DFT-r2SCAN predicts that NbTa3Ca4N8 (P2/m, #10) has a modulus of rigidity (G) of 152 GPa and a Young modulus of 365 GPa. DFT-HSE06 predicts that LiBr (P63/mmc, #194) has a computed energy gap of 6.2 eV. As measured, LiBr (Fm-3m) has a band gap of 7.9 eV. r2SCAN+U predicts that NiZnGe2O6 (R3, #146) has a V/N of 10 Å³ per atom. DFT-HSE06 predicts that CaO2 (I4/mmm, #139) has a computed energy gap of 5.0 eV. PBE0 predicts that Er3Al5O12 (Ia-3d) has a ρ of 6.48 g/cm³ and a formation energy ΔEcp relative to the most competing phases of -25 meV per atom. Experiment gives it a density of 6.43 g/cm³ (garnet). r2SCANh predicts that Ti3PbO7 (I-4m2, #119) has a computed energy gap of 2.6 eV. r2SCAN+rVV10 predicts that a (010)-oriented surface of RuAsSe (P21, #4) (remark: may be polar) has a surface energy per unit area of 1.5 J m-2. DFT-r2SCAN predicts that ScTc2 (Fd-3m) has a V/N of 17 Å³ per atom. r2SCANh, of the electrons alone, at long wavelengths gives K2AgAuS2 (P21/c) a linear birefringence of 0.454 and a n of 1.907. DD-r2SCANH gives V2Ca2O7 (P-1, #2) a computed energy gap of 5.7 eV. Experiment gives it a band gap of 2.67 eV (powder, UV-visible absorption edge). DFT-r2SCAN predicts that Mo2NbHf2ScC6 (R-3m, #166) has a V/N of 11 Å³ per atom. DFT-r2SCAN gives Ti2NiO5 (C2/c, #15) (remark: without LO-TO splitting) an ω_max(Γ) of 767 cm^-1. DFT-r2SCAN predicts that a (001)-oriented surface of Al4CuSc (P4/mmm, #123) has a surface energy per unit area of 1.4 J m-2. DFT-r2SCAN gives the (100) surface of Sc4AsS3 (I4/mmm) a surface energy per unit area of 0.6 J m-2. Boltzmann equation in the hybrid HSE06 predicts that MoLaO3 (Pnma, #62) (temperature: 300) (remark: without scattering by spins) has an average lattice thermal conductivity at 300 K from the Boltzmann transport equation (HSE06) of 5.34 W/m·K, a smallest principal value of the HSE06 BTE lattice thermal conductivity tensor at 300 K of 4.93 W/m·K and a κph anisotropy ratio (max/min, 300 K, HSE06-BTE) of 1.15. r2SCAN+rVV10 gives AlAsTe (Pnma, #62) a ρ of 4.52 g/cm³ and a cohesion energy of 3.46 eV per atom.